Simulation summary

Within DFT-r2SCAN, Sc₂O₂Se (space group P3̄m1, No. 164) is found to have a net magnetic moment of 0.00 μB/atom.
Within DFT-r2SCAN, LaAuSb₂ (space group P4/nmm, No. 129) (element: Au) is found to have a mean screening shift of Au 4f7/2 of 0.17 eV.
ZrICl (space group C2/m, No. 12) was studied in r2SCAN+rVV10, where its electron mass in the lightest direction equals 0.40 mₑ, its density-of-states mass of the electrons equals 7.17 mₑ, its electrons' distance to the next band at their edge equals 0.82 eV, its electrons' least distance to the next band, among the states near their edge equals 0.50 eV, its hole mass in the lightest direction equals 0.82 mₑ and its hole mass in the heaviest direction equals 1.84 mₑ.
Y2H5 (space group P4/mmm) was studied in DFT-r2SCAN, where its net magnetic moment equals 0.00 μB/atom.
Within DFT-r2SCAN, NbBe2B2 (space group P4/mbm) is found to have a formation energy of 0.25 eV/atom.
Within r2SCAN+D4, Ag₂HgI₄ (space group I4̄, No. 82) is found to have a volume of 37.0 Å³/atom. Experimentally, it has a volume of 36.01 Å³/atom (diffraction).
Within r2SCAN+D4, ordered Zr₀.₅Ti₀.₅Te₂ (space group P3̄m1, No. 164) is found to have a volume of 29.4 Å³/atom.
Within DFT-r2SCAN, NbFeRh₂ (space group P4/mmm, No. 123) is found to have an energy above competing phases of 67 meV/atom.
hexagonal La₂O₂S was studied in DFT-HSE06, where its calculated least direct gap equals 4.42 eV, its density equals 5.77 g/cm³ and its energy above competing phases equals -117 meV/atom. Experimentally, La2O2S (P-3m1) has a density of 5.77 g/cm³.
Na₂BeFeF₆ (space group Immm, No. 71) was studied in r2SCAN+U, where its net magnetic moment equals 0.00 μB/atom.
Within DFT-r2SCAN, Re₄OsAl₄ (space group I4/mmm, No. 139) is found to have a density of 13.73 g/cm³, an energy above competing phases of 66 meV/atom, a cohesive energy of 6.20 eV/atom and a states at Fermi level of 0.44 per eV per atom.
Ac2PtHg2Tl2In4 (space group P4/mmm) was studied in DFT-r2SCAN, where its formation energy equals -0.49 eV/atom.
Within r2SCAN+rVV10, NaCuSe (space group P6₃/mmc, No. 194) is found to have a net magnetic moment of 0.00 μB/atom.
Within r2SCAN+rVV10, Sr₂GaNbO₆ (space group C2/m, No. 12) is found to have a calculated band gap of 3.91 eV. Experimentally, Sr2GaNbO6 (I4/m) has a band gap of 3.8 eV (powder, diffuse reflectance).
Within DFT-r2SCAN, LiCdBi (space group F4̄3m, No. 216) is found to have a net magnetic moment of 0.00 μB/atom.
AcSnBr (space group P4/nmm, No. 129) was studied in r2SCAN+rVV10, where its density equals 7.46 g/cm³, its energy above competing phases equals 79 meV/atom, its cohesive energy equals 4.37 eV/atom and its states at Fermi level equals 0.17 per eV per atom.